Computed values

WSc5YO12 [No. 1], under biaxial strain of -1% in the (001) plane by r²SCAN (remark: without LO-TO splitting) -> ω_max(Γ) 842 1/cm
zircon-type VLuO4 [No. 141] by GGA-PBEsol (remark: without LO-TO splitting) -> ω_max(Γ) 907 1/cm [measured: highest zone-centre phonon 901 cm⁻¹ (Raman)]
In4N2AsSb [No. 25] by GGA-PBEsol (remark: without LO-TO splitting) -> ω_max(Γ) 415 1/cm
LaHCl2 [No. 160] by rVV10 (remark: without LO-TO splitting) -> ω_max(Γ) 1073 1/cm